First-principles data

formula & symmetry & system & theory & remark & result & measured \\
\hline
InAl₃P₂Sb₂ & Cm & on the lattice of GaAl3P2Sb2 & GGA-PBEsol & - & lowest zone-centre optic mode frequency (negative when imaginary) 42.92 1/cm & - \\
CsKS & R-3m & - & HISS & - & calculated minimum direct energy gap 3.644 eV & - \\
CdTiN₂ & R-3m & - & LDA & - & ΔE_f -1.1 eV per atom & - \\
MgIr₂Al₃ & P4/mmm & - & GGA-PBEsol & - & mean atomic volume 15 Å3/atom & - \\
Au₂CrO₂ & P-3m1 & -0.5% biaxial strain in the (0001) plane & r²SCAN+rVV10 & - & DOS spin polarization near E_F 85.95 %; highest spin moment of any atom 2.392 μB; strain energy E_s 0.690 meV/atom; average in-plane normal stress (+ tensile, − compressive) -1.653 GPa & - \\
CClN & Pmmn & at 1.5 GPa & HISS & - & calculated band-gap energy 7.7 eV & - \\
VTaC & P21/m & - & r²SCAN & - & average distance from the V site to its 3 nearest neighbors 2.050 Å & - \\
MgTiIr2 & Fm-3m & - & PET-OMAD-S (machine-learned potential) & without LO-TO splitting & maximum zone-center phonon frequency (no LO-TO splitting) 353 1/cm & - \\
LuScAu₂O₆ & P2/m & +3% biaxial strain in the (100) plane & HSE & - & mean atomic volume 14 Å3/atom & - \\
GaAlN₂ & R3m & +2% biaxial strain in the (0001) plane & r²SCAN & - & strain energy E_s 12.66 meV/atom; average in-plane normal stress (+ tensile, − compressive) 9.176 GPa & - \\
Cs2CaMgP2 & P-4m2 & - & r²SCAN & - & ρ 3.404 g cm⁻³; mean nearest-neighbour distance 3.110 Å; lattice parameter a 4.799 Å; unit cell dimension c 8.309 Å; average distance from the P site to its 4 nearest neighbors 2.787 Å & - \\
CaYPS & R3m & - & PET-OMat-S (machine-learned potential) & - & single-crystal elastic constant C44 48.83 GPa; Poisson's ratio from the Hill-averaged bulk and shear moduli 0.223; v_L (polycrystal) 6.065 km s⁻¹; shear sound speed (polycrystalline) 3.620 km s⁻¹; Debye temperature derived from elastic moduli 416.9 K & - \\
ZnO & P6₃mc & -0.5% biaxial strain in the (11-20) plane & PET-MAD-S 1.6 (machine-learned potential) & without LO-TO splitting & maximum zone-center phonon frequency (no LO-TO splitting) 561 1/cm & - \\
TiSi2C3 & P3m1 & - & r²SCAN & - & calculated minimum direct energy gap 1.391 eV & - \\
BaSrLa₄Zn₂O₁₀ & I422 & - & r²SCAN & - & ΔE_f -3.1 eV per atom & - \\
PbCdSnSe₃ & P3m1 & - & PET-OMAD-S (machine-learned potential) & - & polycrystalline shear modulus in the Voigt-Reuss-Hill approximation 22.96 GPa; VRH Young's modulus 60.47 GPa; single-crystal elastic constant C11 81.83 GPa; single-crystal elastic constant C12 39.58 GPa; single-crystal elastic constant C13 43.19 GPa; single-crystal elastic constant C33 79.96 GPa & - \\
CrB-type YSi & Cmcm & - & LDA & - & electronic DOS in a window of about ±0.2 eV centered on the Fermi energy 0.551 states/eV per atom; average electron speed at the Fermi level 4.129 10⁵ m/s & - \\
Ti₂Ni₂InBi & I-42d & - & HISS & - & directional harmonic mean hole mass ⟨1/m_h*⟩⁻¹ 0.695 mₑ; polycrystalline shear modulus in the Voigt-Reuss-Hill approximation 67.69 GPa; VRH Young's modulus 174.3 GPa; single-crystal elastic constant C11 235.5 GPa; single-crystal elastic constant C12 89.01 GPa; single-crystal elastic constant C13 88.39 GPa & - \\
Mn₂Fe₇ & P-31m & - & PET-OMat-S (machine-learned potential) & not the ground state & polycrystalline shear modulus in the Voigt-Reuss-Hill approximation 71.09 GPa; VRH Young's modulus 84.25 GPa; single-crystal elastic constant C11 164.4 GPa; single-crystal elastic constant C12 -36.62 GPa; single-crystal elastic constant C13 -79.53 GPa; single-crystal elastic constant C33 201.9 GPa & - \\
InGa2Al3Sb6 & P3m1 & - & GGA-PBEsol & - & ΔE_f -0.1 eV per atom & - \\
FeB-type TiSi & Pnma & +0.5% biaxial strain in the (001) plane & LDA & - & electronic DOS in a window of about ±0.2 eV centered on the Fermi energy 0.315 states/eV per atom & - \\
Ag₇Sn & Fm-3m & - & MACE-MPA-0 (machine-learned potential) & - & lowest zone-centre optic mode frequency (negative when imaginary) 59.99 1/cm & - \\
TaAs & P-62m & - & SG4 & without LO-TO splitting & maximum zone-center phonon frequency (no LO-TO splitting) 281 1/cm & TaAs (I41md): highest zone-centre phonon 261 cm⁻¹ (at room temperature, by polarised Raman scattering, on a single crystal) \\
LaNi₂PN & Cmcm & - & r²SCAN & without LO-TO splitting & maximum zone-center phonon frequency (no LO-TO splitting) 491 1/cm & - \\